We ran vdW-DF-C09 on TlCdCl<sub>3</sub> [Pm-3m] and found that its calculated energy band gap is 1.84 eV.
We ran DFT (PBEsol) on RhIr<sub>3</sub>O<sub>8</sub> [Cmmm] (+1% biaxial strain in the (001) plane) and found that its calculated energy band gap is 0.00 eV.
We ran HSE06@PBE on 4H-SiC [P6<sub>3</sub>mc] (+1% biaxial strain in the (0001) plane) and found that its calculated energy band gap is 3.18 eV. Measurements on unstrained SiC (4H polytype, P63mc) find a band gap of 3.26 eV.
When ordered Ge<sub>0.75</sub>Si<sub>0.25</sub>O<sub>2</sub> [P2/m] is calculated with DFT (PBEsol), the calculated energy band gap is 1.81 eV.
We ran HSEsol on NaKNb2O6 [R3] and found that its calculated energy band gap is 3.50 eV.
When MgO [Pm-3n] is calculated with LDA (VWN), the calculated energy band gap is 2.75 eV. Experiment gives MgO (rock salt, Fm-3m) a band gap of 7.7 eV.
When Bi<sub>2</sub>Te<sub>3</sub> [R-3m] is calculated with PBE+D3, the calculated energy band gap is 0.24 eV. In experiments on it, the band gap is 0.13 eV (trigonal).
When stannite Cu<sub>2</sub>ZnGeSe<sub>4</sub> (at 6 GPa) is calculated with DFT (PBE), the calculated energy band gap is 0.00 eV. Measurements on Cu2ZnGeSe4 (tetragonal) at ambient pressure find a band gap of 1.63 eV.
When HfVN2 [P4/mmm] (no spin) is calculated with WC, the calculated energy band gap is 0.00 eV.
We ran r²SCAN+D3(BJ) on MgSn<sub>3</sub>O<sub>4</sub> [P4mm] (on the lattice of CdSn3O4) and found that its calculated energy band gap is 1.31 eV.
We ran HSE06@PBE on Ga<sub>6</sub>Se<sub>7</sub> [P2<sub>1</sub>/m] and found that its calculated energy band gap is 1.19 eV.
When TaIrO<sub>4</sub> [P2<sub>1</sub>/c] is calculated with r²SCAN+D3(BJ)-ATM, the calculated energy band gap is 0.58 eV.
We ran HSE06@PBE on Bi<sub>2</sub>TaSbO<sub>8</sub> [Cmmm] and found that its calculated energy band gap is 1.57 eV.
We ran DFT (PBE) on Ba<sub>2</sub>ZrTiO<sub>6</sub> [P4/mmm] (+2% biaxial strain in the (100) plane) and found that its calculated energy band gap is 2.12 eV. In experiments on unstrained Ba2ZrTiO6 (alloy, Pm-3m), the band gap is 3.3 eV (diffuse reflectance).
We ran HSE06@PBE on ordered W<sub>0.5</sub>Mo<sub>0.5</sub>S<sub>2</sub> [P-6m2] (at 0.5 GPa) and found that its calculated energy band gap is 1.27 eV. Measurements on W0.5Mo0.5S2 (alloy, P63/mmc) at ambient pressure find a band gap of 1.4 eV (photoluminescence at ambient conditions).
When AgBiBr<sub>4</sub> [P2/m] (at 1 GPa) is calculated with PBE0@PBE, the calculated energy band gap is 3.25 eV.
We ran DFT (PBE) on NaAlH<sub>4</sub> [I4<sub>1</sub>/a] and found that its calculated energy band gap is 4.64 eV.
We ran HSE06@PBE on CaMg<sub>2</sub>Sb<sub>2</sub> [P-3m1] (+1.5% biaxial strain in the (0001) plane, other dimensions held) and found that its calculated energy band gap is 1.24 eV.
When La<sub>2</sub>YAlO<sub>6</sub> [P-6m2] is calculated with HSE06@PBE, the calculated energy band gap is 4.99 eV.
We ran GW (G0W0 from PBE) on rhombohedral RbGeI<sub>3</sub> [R3m] and found that its calculated energy band gap is 0.69 eV.
We ran DFT (PBE) on LaAs [F-43m] and found that its calculated energy band gap is 1.44 eV.
We ran rSCAN on WMoO6 [Cmm2] (+1.5% uniaxial strain along [001]) and found that its calculated energy band gap is 1.19 eV.
When MgCdTe2 [P-4m2] is calculated with DFT (PBEsol), the calculated energy band gap is 1.42 eV.
We ran GW (G0W0 from PBE) on lithium niobite (LiNbO<sub>2</sub>) (+1% biaxial strain in the (0001) plane) and found that its calculated energy band gap is 2.30 eV.